Simulation summary

With PBEsol, we obtain for tetragonal SrMnSbF (P4/nmm, #129) (+3% uniaxial strain along [001], other dimensions held) a largest on-site spin moment of 3.557 μB, a ΔE vs. the undeformed cell of 3.215 meV per atom and a tension-positive uniaxial stress of 1.823 GPa.
With LDA, we obtain for tetragonal Sr2ZrRuO6 (P4/mbm, #127) (-1% uniaxial strain along [110]) a cell parameter a of 5.511 angstrom, a cell length c of 8.104 angstrom, a D_calc of 6.256 g/cm^3, a mean nearest-neighbour distance of 2.095 angstrom, a minimum first-shell distance around Zr of 2.027 angstrom and a largest Zr–ligand distance in the first coordination shell of 2.068 angstrom.
Calculations on trigonal Mo4SSe7 (P3m1, #156) (-3.6% biaxial strain in the (0001) plane) with MACE-MPA-0+D3(BJ) (machine-learned potential) yield a ΔE vs. the undeformed cell of 40.82 meV per atom and an average in-plane stress (tensile positive) of -9.639 GPa.
With PBE, we obtain for rhombohedral Li3Al2 (R-3m, #166) (+3% biaxial strain in the (0001) plane) a density of states within about 0.2 eV of the Fermi energy of 0.208 states/eV per atom, a ΔE vs. the undeformed cell of 11.48 meV per atom and an average in-plane stress (tensile positive) of 3.495 GPa.
With revPBE, we obtain for trigonal InGaAlAs3 (P3m1, #156) (+1.5% uniaxial strain along [11-20], other dimensions held) (remark: doubtful: the gap is so narrow that the bands may be crossed or inverted) a theoretical E_g^dir of 0.027 eV.
As measured, unstrained WMoSe4 (alloy, P63/mmc) has a smallest direct gap of 1.6 eV (80 K, reflectance). With HSE06, we obtain for hexagonal WMoSe4 (P-6m2, #187) (+2.4% biaxial strain in the (0001) plane) a theoretical E_g^dir of 1.568 eV.
Calculations on trigonal PbSiGe2 (P3m1, #156) with PET-OMat-S (machine-learned potential) (remark: without LO-TO splitting) yield a highest optical phonon frequency at Γ of 346 cm-1.
Experimentally, NaPt2 (Fd-3m) at ambient pressure has a volume of 17.45 Å³/atom (diffraction). With PBE, we obtain for C15 NaPt2 (Fd-3m) (at 2.5 GPa) a cell volume per atom of 17.8 Å3/atom.
With LDA, we obtain for Au2SrSnO4 (P-3m1) (+3.6% biaxial strain in the (10-10) plane, other dimensions held) a mean nearest-neighbour distance of 2.073 angstrom, a minimum first-shell distance around Sr of 2.464 angstrom and a largest Sr–ligand distance in the first coordination shell of 2.476 angstrom.
Calculations on Li4SrSe2Br2 (P4/mmm) (-0.75% uniaxial strain along [110]) with PBE yield a mean lateral strain ε_lat of 0.185 %.
Calculations on cubic CaSrRu2O6 (Fm-3m, #225) with MACE-MPA-0 (machine-learned potential) yield a Voigt–Reuss–Hill shear modulus of 51.89 GPa, a VRH-averaged elastic modulus E of 141.5 GPa, an elastic stiffness coefficient c11 of 237.5 GPa, an elastic stiffness coefficient c12 of 140.5 GPa, an elastic stiffness coefficient c44 of 54.25 GPa and a ν_VRH of 0.364.
With PET-OMat-S (machine-learned potential), we obtain for PtPdCo2Ge4 (Pm) a ΔE_f of -0.31 eV/atom.
Calculations on hexagonal Cd3B2Si3C2 (P-6m2, #187) with SCAN (remark: doubtful: it includes the strain energy of another functional's geometry) yield a ΔE_f of 0.75 eV/atom.
With LDA, we obtain for monoclinic AlIn3P4 (Cm, #8) a cell volume per atom of 23.5 Å3/atom.
With SevenNet-l3i5+D3(BJ) (machine-learned potential), we obtain for hexagonal Cs2YAsSe (P-6m2, #187) (+1% biaxial strain in the (0001) plane) a ΔE vs. the undeformed cell of 1.977 meV per atom and an average in-plane stress (tensile positive) of 0.704 GPa.
When CdO (Fm-3m) is measured, the volume is 12.95 Å³/atom (diffraction). Calculations on rock-salt cadmium monoxide with AM05 yield a cell volume per atom of 13.1 Å3/atom.